{"compound": "rhombohedral MnCdSSe", "space_group": "R3m", "method": "r²SCAN", "calculated band gap [eV]": 0.41}
{"compound": "trigonal AlGa7P8", "space_group": "P3m1", "method": "r²SCAN", "calculated band gap [eV]": 1.78}
{"compound": "trigonal Zn6S4SeTe", "space_group": "P3m1", "method": "GGA-PBE", "remark": "doubtful: the gap is so narrow that the bands may be crossed or inverted", "calculated band gap [eV]": 0.14}
{"compound": "trigonal In4Se3S", "space_group": "P3m1", "method": "GW (G0W0 from PBE)", "calculated band gap [eV]": 1.01}
{"compound": "FeS", "system": "atomically thin sheet, uniaxial strain of +0.75% in the sheet plane, transverse to the shortest primitive vector", "method": "optB88-vdW", "calculated band gap [eV]": 0.00}
{"compound": "trigonal Pt2SSeTe2", "space_group": "P3m1", "method": "rSCAN", "calculated band gap [eV]": 0.00}
{"compound": "monoclinic Sn2SSe3", "space_group": "Pm", "system": "uniaxial [001] strain of +0.8%", "method": "HSE", "remark": "doubtful: the k-points may have missed a band edge, or a crossing of bands", "calculated band gap [eV]": 1.22}
{"compound": "ZnSnO3", "space_group": "C2/m", "system": "at 1.5 GPa", "method": "GGA-PBEsol", "calculated band gap [eV]": 0.55, "expt.": "ZnSnO3 (phase not stated): band gap = 3.5 eV (1e+20 carriers per cm³)"}
{"compound": "trigonal In3Ni2", "space_group": "P-3m1", "method": "MS2", "calculated band gap [eV]": 0.00}
{"compound": "cubic TiPbO3", "system": "at 4 GPa", "method": "GW (G0W0 from PBE)", "calculated band gap [eV]": 3.06}
{"compound": "ZrPtS2Se2", "system": "sheet, on the lattice of ZrSnS2Se2", "method": "GGA-PBE", "calculated band gap [eV]": 0.62}
{"compound": "trigonal GeBi4Te7", "space_group": "P-3m1", "system": "at 1 GPa", "method": "HSE06@PBE", "calculated band gap [eV]": 0.59, "expt.": "GeBi4Te7 (P-3m1) at ambient pressure: band gap = 0.22 eV (0 K, intrinsic conductivity against temperature)"}
{"compound": "orthorhombic AgSb", "space_group": "Cmcm", "method": "DFT-LDA", "calculated band gap [eV]": 0.00}
{"compound": "CuAu-ordered InGaP2", "space_group": "P-4m2", "method": "GGA-PBEsol", "calculated band gap [eV]": 0.90, "expt.": "InGaP2 (alloy, F-43m): band gap = 1.9 eV (295 K)"}
{"compound": "6H-ZnS", "space_group": "P63mc", "system": "-4.5% biaxial strain in the (0001) plane", "method": "GGA-PBE", "calculated band gap [eV]": 1.99, "expt.": "unstrained ZnS (6H, P63mc): band gap = 3.84 eV"}
{"compound": "orthorhombic AlGaAsP", "space_group": "Pmm2", "system": "at 4.5 GPa", "method": "B3LYP", "calculated band gap [eV]": 2.44}
{"compound": "NbMoSe3S", "space_group": "P3m1", "system": "-3% biaxial strain in the (0001) plane", "method": "r2SCAN+rVV10", "calculated band gap [eV]": 0.00}
{"compound": "CdI2-type VCl2", "method": "r2SCANh", "remark": "not the ground state", "calculated band gap [eV]": 3.47}
{"compound": "monoclinic TaInAs2Cl2", "space_group": "Pm", "system": "+1.6% isotropic strain within the (001) plane", "method": "PBE+D3(BJ)", "calculated band gap [eV]": 0.00}
{"compound": "tetragonal Tl2SbBi", "space_group": "P4/mmm", "system": "uniaxial [001] strain of +1%", "method": "r²SCAN", "calculated band gap [eV]": 0.00}
{"compound": "MoSnS2Se2", "space_group": "P3m1", "method": "vdW-DF2", "calculated band gap [eV]": 0.00}
{"compound": "triclinic SnSiGe2O8", "space_group": "P-1", "system": "+1% isotropic strain within the (001) plane", "method": "GW (G0W0 from PBE)", "calculated band gap [eV]": 3.77}
{"compound": "rhombohedral Al4RhCo", "space_group": "R-3m", "method": "SCAN", "calculated band gap [eV]": 0.00}
{"compound": "tetragonal Fe", "space_group": "I4/mmm", "system": "uniaxial [100] strain of -0.8%", "method": "r²SCAN", "calculated band gap [eV]": 0.00, "expt.": "unstrained Fe (Im-3m): band gap = 0 eV (a metal, no gap)"}
{"compound": "zinc-blende SiGe", "space_group": "F-43m", "system": "-2.25% isotropic strain within the (001) plane", "method": "GW (G0W0 from PBE)", "calculated band gap [eV]": 0.77, "expt.": "Si0.5Ge0.5 (alloy, amorphous): optical gap = 1.43 eV (film, hydrogenated a-Si,Ge:H, about 50 at.% Ge, magnetron sputtered, Tauc plot)"}
{"compound": "orthorhombic TaScO4", "space_group": "Cmc21", "system": "+3% strain along [010], no Poisson relaxation", "method": "r²SCAN", "calculated band gap [eV]": 3.81}
{"compound": "KBiHf2O6", "space_group": "Pmm2", "system": "at 7.5 GPa", "method": "GGA-PBEsol", "calculated band gap [eV]": 3.49}
{"compound": "LaWAs3", "space_group": "R-3c", "method": "GGA-PBE", "calculated band gap [eV]": 0.00}
{"compound": "rhombohedral In2TeSe", "space_group": "R3m", "method": "PBE+D3(BJ)", "remark": "doubtful: the gap is so narrow that the bands may be crossed or inverted", "calculated band gap [eV]": 0.08}
{"compound": "trigonal Pt2ZrSe6", "space_group": "P-3m1", "system": "+1.2% isotropic strain within the (0001) plane", "method": "rev-vdW-DF2", "calculated band gap [eV]": 0.00}
{"compound": "WMoTe4", "system": "sheet, +6% uniaxial strain along a shortest lattice vector, other dimensions held", "method": "GLLB-SC", "calculated band gap [eV]": 1.13}
{"compound": "zinc-blende GaAs", "space_group": "F-43m", "system": "+3% [110]/[001] shear strain", "method": "HSE06@PBE", "calculated band gap [eV]": 1.12, "expt.": "unstrained GaAs (F-43m): band gap = 1.4 eV (300 K)"}